Calculated properties

PBEsol gives Br<sub>2</sub>CdHNa [Pmmm] (constrained to the NaZnHBr<sub>2</sub> lattice) a calculated smallest direct gap of 2.411 eV.

mBJ gives CSi<sub>15</sub> [Amm2] a calculated smallest direct gap of 0.461 eV.

r2SCAN gives CaMg2Sb2 [P-3m1] (remark: doubtful: it includes the strain energy of another functional's geometry) a formation energy of -0.88 eV per atom.

PET-OMAD-S (machine-learned potential) predicts that PbPtSeTe [P4/mmm] has a shear modulus (Hill average) of 25.54 GPa, a Young's modulus (Hill average) of 69.51 GPa, an elastic constant C11 of 136.3 GPa, an elastic constant C12 of 109.7 GPa, an elastic constant C13 of 20.22 GPa and an elastic constant C33 of 180.0 GPa.

r2SCAN predicts that AsGa<sub>2</sub>InN<sub>2</sub> [P3m1] (ε<sub>biax</sub> = -3% in the (11-20) plane) has a density of states within about 0.2 eV of the Fermi level of 0.086 states/eV per atom.

r²SCAN+rVV10 predicts that MoSe<sub>4</sub>Sn [P2/m] has a formation energy of -0.38 eV per atom.

LAK predicts that Ir4AlGa3 [Im-3m] has a volume of 14.0 Å³ per atom.

PBE predicts that Br<sub>3</sub>Cs<sub>2</sub>I<sub>3</sub>Sn [Fmm2] (ε<sub>biax</sub> = -1.2% in the (100) plane) has a longest distance from Br to its first shell of neighbours of 2.673 Å and a strain normal to the (100) plane of 1.267 %.

LAK predicts that FeB-type TiSi [Pnma] (-1.6% uniaxial strain along [010]) has a calculated band gap of 0.00 eV. As measured, unstrained TiSi (Pnma) has a band gap of 0 eV (metallic, no gap).

PET-MAD-S 1.6+D3(BJ) (machine-learned potential) predicts that ordered Sc<sub>0.5</sub>Al<sub>0.5</sub>N [P4/mmm] (+3% biaxial strain parallel to (100), zero out-of-plane strain) has an energy relative to the unstrained cell of 29.60 meV/atom and a mean in-plane stress, positive in tension of 15.09 GPa.

PBEsol predicts that ilmenite CdO<sub>3</sub>Ti [R-3] (remark: without LO-TO splitting) has a highest zone-center phonon frequency of 675 cm⁻¹. Experiment gives CdO3Ti (R-3) a highest zone-centre phonon of 694 cm⁻¹ (powder, Raman spectroscopy).

PBEsol gives MgZnSnO4 [Imma] (+3% biaxial strain in the (001) plane) a volume of 12.0 Å³ per atom.